Calculated properties

Compound & Symmetry & Case & Method & Remark & Result & measured \\
\hline
monoclinic CoGe$_{8}$IrPd$_{2}$ & C2, No. 5 & - & DFT-LDA & - & electronic density of states near the Fermi level (within about 0.4 eV) 0.329 states/eV per atom & - \\
alpha-Co & P6$_{3}$/mmc, No. 194 & up-up-down-down magnetic structure & SOGGA & - & electronic density of states near the Fermi level (within about 0.4 eV) 1.548 states/eV per atom; highest spin moment of any atom 1.363 μ_B; energy relative to the state initialized with parallel spins 114.7 meV per Co atom & Co (P63/mmc): ordered moment 1.71 μB (powder, for Co) \\
rhombohedral C$_{4}$Ge$_{3}$Si$_{5}$Sn$_{2}$ & R3m, No. 160 & at 1 gigapascals & GFN1-xTB (tight binding) & - & electronic density of states near the Fermi level (within about 0.4 eV) 0.227 states/eV per atom & - \\
trigonal AgAuCu$_{3}$In & P$\bar{3}$m1, No. 164 & 100% unlike-species pairs, P$\bar{3}$m1 ordering & rev-vdW-DF2 & - & electronic density of states near the Fermi level (within about 0.4 eV) 0.299 states/eV per atom & - \\
hexagonal Ba$_{3}$O$_{3}$S$_{4}$Ta$_{2}$ & P6$_{3}$, No. 173 & - & BEEF-vdW & - & electronic density of states near the Fermi level (within about 0.4 eV) 0.300 states/eV per atom & - \\
monoclinic Al$_{3}$B$_{3}$N$_{5}$Sb & Cm, No. 8 & - & DFT-LDA & - & electronic density of states near the Fermi level (within about 0.4 eV) 0.164 states/eV per atom & - \\
cubic Fe$_{11}$Ir$_{4}$Mn & Pm$\bar{3}$m, No. 221 & under biaxial strain of -1.6% in the (001) plane & r²SCAN & - & electronic density of states near the Fermi level (within about 0.4 eV) 0.562 states/eV per atom; degree of spin polarisation around E$_{F}$ -33.37 %; highest spin moment of any atom 3.524 μ_B; strain-induced change in total energy 4.951 meV atom⁻¹; mean in-plane stress σ$_{∥}$ (positive = tensile) -3.840 GPa & - \\
monoclinic Co$_{6}$Fe$_{3}$Ni$_{2}$Pd$_{4}$ & Cm, No. 8 & 33% unlike-species pairs, Cm ordering & HSE & doubtful: the cells may be in different spin or electronic states, so their differences needn't come from the stated change & electronic density of states near the Fermi level (within about 0.4 eV) 0.359 states/eV per atom; degree of spin polarisation around E$_{F}$ -37.22 % & - \\
monoclinic Co$_{3}$FeNi$_{6}$Pd$_{4}$ & Pm, No. 6 & - & GGA-PBEsol & - & electronic density of states near the Fermi level (within about 0.4 eV) 1.261 states/eV per atom; degree of spin polarisation around E$_{F}$ -64.50 %; highest spin moment of any atom 2.832 μ_B & - \\
rhombohedral Ca$_{2}$Cu$_{9}$Sr & R$\bar{3}$m, No. 166 & - & WC & - & electronic density of states near the Fermi level (within about 0.4 eV) 0.442 states/eV per atom & - \\
monoclinic AsPb & C2/m, No. 12 & - & r²SCAN & - & electronic density of states near the Fermi level (within about 0.4 eV) 0.189 states/eV per atom & - \\
orthorhombic In$_{4}$S$_{3}$Si & Cmmm, No. 65 & - & r²SCAN & - & electronic density of states near the Fermi level (within about 0.4 eV) 0.280 states/eV per atom; energy per atom referenced to the I4/mmm atomic arrangement 32.93 meV atom⁻¹ & - \\